Calculations on CoNiAl2 (P21) (-1% uniaxial strain along [100]) with DFT-PBEsol yield a theoretical VBM–CBM gap of 0.00 eV. Calculations on trigonal W₂Mo₂S₅Se₃ (P3m1) ((0001)-plane biaxial strain: +1.5%) with DFT (LDA) yield a theoretical VBM–CBM gap of 0.17 eV. With HSE06@PBE, we obtain for orthorhombic WMoO₆ (Imma) (at p = 6 GPa) a theoretical VBM–CBM gap of 1.82 eV. Calculations on orthorhombic GeS (Pnma) with HSE03 yield a theoretical VBM–CBM gap of 1.80 eV. As measured, GeS (Pnma) has a band gap of 1.65 eV. Calculations on wurtzite BeTe (P63mc) (+0.75% biaxial strain in the (0001) plane) with HSEsol yield a theoretical VBM–CBM gap of 2.88 eV. In experiments on unstrained BeTe (F-43m), the band gap is 2.8 eV. Calculations on tetragonal Ba₂AlTaO₆ (P4/mmm) with DFT-HSE06 yield a theoretical VBM–CBM gap of 2.21 eV. With DFT-r2SCAN, we obtain for rhombohedral AgNiAsCl (R3m) (at p = 5 GPa) a theoretical VBM–CBM gap of 0.00 eV. With DFT-HSE06, we obtain for tetragonal Li₂TaSbO₆ (P4/m) a theoretical VBM–CBM gap of 3.11 eV. With HSE06@PBE, we obtain for trigonal LaLuO₃ (P3̄m1) a theoretical VBM–CBM gap of 5.42 eV. In experiments on LaLuO3 (Pnma), the optical gap is 5.6 eV (at an unstated temperature, on a single crystal). Calculations on tetragonal Pb₂Pd (I4/mmm) with r2SCAN+rVV10 yield a theoretical VBM–CBM gap of 0.00 eV. When Pb2Pd (I4/mcm) is measured, the band gap is 0 eV (a metal, no gap). Calculations on a sheet of Ga2TeSe with DFT-HSE06 yield a theoretical VBM–CBM gap of 1.99 eV. Calculations on tetragonal BaSrTi₂O₆ (P4/mmm) with GW (G₀W₀@PBE) yield a theoretical VBM–CBM gap of 3.25 eV. Measurements on Ba0.5Sr0.5TiO3 (alloy, Pm-3m) find an optical gap of 3.05 eV (film, spin-coated at 5500 rpm on Si(100), annealed 850 C, reflectance Tauc plot). Calculations on zinc-blende BSb with HSE06@PBE yield a theoretical VBM–CBM gap of 1.20 eV. With HSEsol, we obtain for cubic Ba₂SbTaO₆ (Fm3̄m) (at p = 5 GPa) a theoretical VBM–CBM gap of 2.37 eV. With DFT-PBEsol, we obtain for orthorhombic Pb₂SnTiO₆ (Pmm2) a theoretical VBM–CBM gap of 2.14 eV. With DFT-PBE, we obtain for monoclinic MnFe₄Pt₂Ni₃ (Pm) (uniaxial strain ∥ [010]: -0.5%) a theoretical VBM–CBM gap of 0.00 eV.